When Ge2HfO8Zr (Pm) is calculated with SevenNet-0 (machine-learned potential), the lowest optical-branch frequency at the BZ center (negative for an imaginary mode) is 73.16 cm⁻¹.
When C2NiO6Zn (R-3) is calculated with PET-OMat-S (machine-learned potential), the lowest optical-branch frequency at the BZ center (negative for an imaginary mode) is 162.8 cm⁻¹.
We ran PET-OMAD-S (machine-learned potential) on PbTe2Zn (R-3m) and found that its lowest optical-branch frequency at the BZ center (negative for an imaginary mode) is 29.33 cm⁻¹.
We ran r²SCAN+D3(BJ) on ordered In0.5Ga0.5Se (R3m) and found that its lowest optical-branch frequency at the BZ center (negative for an imaginary mode) is 48.85 cm⁻¹.
When vacancy-ordered double perovskite Cs2TeCl6 (Fm-3m) (at 3 GPa) is calculated with r2SCAN meta-GGA, the lowest optical-branch frequency at the BZ center (negative for an imaginary mode) is 60.23 cm⁻¹ and the average electronic part of the relative permittivity is 3.619.
When V2NbC3 (P-3m1) is calculated with MACE-MPA-0 (machine-learned potential), the lowest optical-branch frequency at the BZ center (negative for an imaginary mode) is 153.6 cm⁻¹.
When cesium chloride (Pm-3m) (-3% isotropic strain within the (110) plane) is calculated with GGA-PBE, the lowest optical-branch frequency at the BZ center (negative for an imaginary mode) is 68.31 cm⁻¹ and the average electronic part of the relative permittivity is 2.814. Experiment gives unstrained CsCl (Pm-3m) an electronic permittivity of 2.67.
We ran DFT-LDA on B2 YRh (Pm-3m) (-2.25% uniaxial strain along [001]) and found that its lowest optical-branch frequency at the BZ center (negative for an imaginary mode) is 148.6 cm⁻¹.